Computed values

According to r²SCAN with spin-orbit coupling, Li₆Rb₅B₁₁O₂₂ (space group C2) (geometry: r2SCAN) has a calculated bandgap of 5.0 eV.

At the r²SCAN0 level, Ba2YGaTe5 (space group Cmc21) (on the r2SCAN+rVV10 structure) shows a calculated bandgap of 1.9 eV. As measured, it has a band gap of 1.08 eV (powder, diffuse reflectance).

According to r²SCAN with spin-orbit coupling, monoclinic NiP₂ (geometry: r2SCAN) has a calculated bandgap of 0.5 eV. In the lab, NiP2 (C2/c) shows a band gap of 0.5 eV (monoclinic, polycrystal, thermal gap extrapolated to 0 K, resistivity vs temperature).

At the DD-RSH-CAM with spin-orbit coupling level, rock-salt KI (geometry from r2SCAN plus rVV10 nonlocal correlation) shows a calculated bandgap of 6.4 eV. Experimentally, it has an optical gap of 5.8 eV (lowest absorption peak).

According to RPBE, Cu₃Bi₆S₁₀I (space group Pnma) has a calculated bandgap of 0.5 eV.

According to r²SCAN+D3, zinc-blende BSb has a calculated bandgap of 0.8 eV.

According to HSE06+D3, Sr-åkermanite (MgSr₂Si₂O₇) has a calculated bandgap of 6.5 eV. In the lab, it shows an optical gap of 7.29 eV (powder, 10 K, host exciton peak in synchrotron VUV excitation spectrum).

According to HISS, SbSeI (space group Pnma) (geometry from r2SCAN plus rVV10 nonlocal correlation) has a calculated bandgap of 2.2 eV. Experimentally, it has a band gap of 1.7 eV (single crystal, indirect).

According to QSGW, rock-salt SrS (geometry from r2SCAN plus rVV10 nonlocal correlation) has a calculated bandgap of 5.1 eV. As measured, SrS (Fm-3m) has a band gap of 4.32 eV (an indirect gap, at an unstated temperature).

According to r²SCANh, Zn3P2S8 (space group P-4n2) has a calculated bandgap of 3.4 eV. Experimentally, Zn3P2S8 (P-4n2) has a band gap of 3.12 eV (optical).

At the r²SCANh level, Cs₂SO₄ (space group Pnma) shows a calculated bandgap of 6.9 eV.

At the PBE0 level, Th2S3 (space group Pnma) shows a calculated bandgap of 0.2 eV.

According to CAM-B3LYP, rock-salt BaS (space group Fm3̄m) (geometry from r2SCAN plus rVV10 nonlocal correlation) has a calculated bandgap of 6.0 eV. In experiments on it, the band gap is 3.8 eV (rock salt, indirect).

At the DFT-PBEsol level, Pb₂VO₈Se₂Cl (space group P2₁) shows a calculated bandgap of 1.4 eV. In experiments on Pb2VO8Se2Cl (monoclinic), the band gap is 2.41 eV.

At the DFT-HSE06 level, defect pyrochlore AgSbO₃ shows a calculated bandgap of 2.1 eV. In the lab, AgSbO3 (Fd-3m) shows a band gap of 2.3 eV (powder, spectroscopic ellipsometry).

At the PBE0 level, ZrCuRbSe₃ (space group Cmcm) (geometry from r2SCAN plus rVV10 nonlocal correlation) shows a calculated bandgap of 1.6 eV. As measured, it has a band gap of 0.95 eV (diffuse reflectance).